At the DFT (PBEsol) level, tetragonal titanium vanadium silicide TiV₄Si₃ [#140] (+2.4% (001) biaxial strain) (remark: doubtful: the average over energy may be far from the value at the Fermi level itself, and can even change the other way) shows a DOS within ~0.4 eV of EF of 0.829 states/eV per atom. At the DFT-LDA level, hexagonal tin oxide SnO₂ [#180] (remark: without LO-TO splitting) shows a maximum zone-center phonon frequency (no LO-TO splitting) of 898 cm^-1. Measurements on SnO2 (rutile, P42/mnm) find a highest zone-centre phonon of 782 cm⁻¹ (single crystal, B2g, Raman active). At the PBE+U level, rhombohedral intermetallic Eu₂NdPt₉ [#166] shows a volume per atom of 19.4 Å³/atom. According to hybrid DFT (HSE06), orthorhombic SnGeSi₂O₈ [#44] (+2% (010) biaxial strain) has a calculated bandgap of 3.96 eV. According to revPBE+D3(BJ), hcp Ag (remark: doubtful) has an average Fermi velocity of 13.19 10⁵ m/s. According to DFT (PBE), cubic potassium niobium oxide KNbO₃ [#221] (applied [001]–[110] shear of +1.5%) has a calculated bandgap of 1.49 eV. At the DFT (PBE) level, cubic intermetallic Ag₃Sn [#221] (remark: doubtful) shows an average Fermi velocity of 10.91 10⁵ m/s. According to DFT (r2SCAN), trigonal indium gallium aluminum phosphide InGa₄AlP₆ [#156] (same cell size and shape as InGa₄AlAs₆) has an electron effective mass m* of 0.09 m₀. According to DFT (PBE), ZnV2O6 [C2] (+2.4% biaxial strain in the (001) plane, other dimensions held) (remark: doubtful: this method may have relaxed the cell to another structure than the given one) has an average distance from each atom to its closest neighbor of 1.762 Å, a minimum distance from Zn to its nearest neighbors of 1.971 Å and a longest Zn bond length in the first coordination shell of 1.981 Å. According to DFT (PBE), hexagonal V₃ReS₄Se₄ [#187] has a DOS within ~0.4 eV of EF of 0.534 states/eV per atom, a spin polarization around the Fermi energy of -10.96 % and a maximum spin magnetic moment on a single atom of 1.064 μ_B. According to PET-OMat-S (machine-learned potential), tetragonal iridium nickel arsenide IrNiAs [#129] (remark: without LO-TO splitting) has a maximum zone-center phonon frequency (no LO-TO splitting) of 310 cm^-1. According to PET-OMAD-S+D3(BJ) (machine-learned potential), alpha-Bi₂Se₃ (remark: without LO-TO splitting) has a maximum zone-center phonon frequency (no LO-TO splitting) of 184 cm^-1. Experimentally, it has a highest zone-centre phonon of 173 cm⁻¹ (Raman). According to PET-OMat-S (machine-learned potential), In3Ga2AlN6 [P3m1] has an arithmetic mean of the Voigt and Reuss shear moduli of 71.75 GPa, a VRH-averaged elastic modulus E of 184.0 GPa, a single-crystal elastic constant C11 of 238.2 GPa, a single-crystal elastic constant C12 of 91.13 GPa, a single-crystal elastic constant C13 of 81.57 GPa and a single-crystal elastic constant C33 of 283.4 GPa. At the DFT (PBE) level, tetragonal barium lead oxide Ba₄PbO₅ [#139] shows a calculated bandgap of 1.24 eV. According to PET-OMat-S (machine-learned potential), EuSrVO4 [I4mm] (-1% uniaxial strain along [100]) has a strain energy of 0.335 meV per atom and a σ (uniaxial, tension positive) of -0.860 GPa. According to DFT (r2SCAN), TiTaNbN3 [Imm2] has a formation energy of -1.41 eV per atom. At the SevenNet-0 (machine-learned potential) level, Ba3Ti2SnO9 [Pmm2] (+1.6% uniaxial strain along [100]) shows a volume per atom of 14.0 Å³/atom. At the DFT (PBEsol) level, monoclinic sodium scandium fluoride Na₃ScF₆ [#14] ((001) plane strained biaxially by +2%, remaining dimensions unchanged) shows a strain energy of 2.430 meV per atom and an average in-plane stress (tensile positive) of 2.040 GPa. At the AM05 level, rhombohedral zirconium hafnium niobium nitride ZrHf₄Nb₃N₈ [#160] (P = 10 GPa) shows a DOS within ~0.4 eV of EF of 0.304 states/eV per atom. At the DFT (PBE) level, tetragonal intermetallic AlV [#123] shows a theoretical density of 4.526 g/cm3, an average distance from each atom to its closest neighbor of 2.667 Å, a lattice parameter a of 2.667 Å, a c-axis lattice parameter of 4.019 Å and an avg. NN distance at the V site (12 neighbors) of 2.726 Å. At the CHGNet 0.3.0 (machine-learned potential) level, orthorhombic ordered Sn₀.₅Ge₀.₅O₂ [#65] (+1.5% axial strain in the [100] direction) shows a volume per atom of 11.3 Å³/atom. At the CHGNet 0.3.0 (machine-learned potential) level, hexagonal lead telluride PbTe [#194] shows a softest optical mode frequency at q = 0 (negative if unstable) of 17.42 cm^-1. According to PET-OMAD-S (machine-learned potential), the gallium phosphide GaP (remark: without LO-TO splitting) has a maximum zone-center phonon frequency (no LO-TO splitting) of 347 cm^-1. As measured, it has a highest zone-centre phonon of 366 cm⁻¹ (300 K, infrared reflectivity). According to rev-vdW-DF2, orthorhombic Ge₃SO₆ [#63] has a formation energy of -1.30 eV per atom. According to AM05, cubic niobium antimonide Nb₃Sb [#223] ((001) plane strained biaxially by -3.6%, remaining dimensions unchanged) has a strain energy of 76.18 meV per atom and an average in-plane stress (tensile positive) of -20.41 GPa. According to DFT (PBEsol), tetragonal cobalt platinum nickel silicide CoPt₂Ni₃Si₆ [#99] (-0.5% (001) biaxial strain) has a volume per atom of 12.3 Å³/atom. At the rVV10 level, orthorhombic iron antimonide FeSb₂ [#58] (Pnn2 prior to structural relaxation) shows an E − E(Pnnm) of 0.00 meV per atom. At the vdW-DF2 level, Ge4SeS3 [Pm] (remark: doubtful: it includes the strain energy of another functional's geometry) shows a total energy with respect to the R3m-ordered phase of 2.166 meV per atom. According to WC, hexagonal intermetallic YGa₂ [#191] has a DOS within ~0.2 eV of EF of 0.411 states/eV per atom and an average Fermi velocity of 6.389 10⁵ m/s. According to vdW-DF-cx, SnHgS2 [P4mm] has an average Fermi velocity of 7.184 10⁵ m/s. According to HSEsol, Ge3As4 [I-43d] (remark: doubtful: the step to a band edge, which was taken from another method's bands, may not hold here) has a calculated bandgap of 0.00 eV. At the HSE06@PBE level, cubic magnesium zinc aluminum oxide MgZnAl₄O₈ [#216] (+2.4% (001) biaxial strain) shows a calculated minimum direct band gap of 5.920 eV.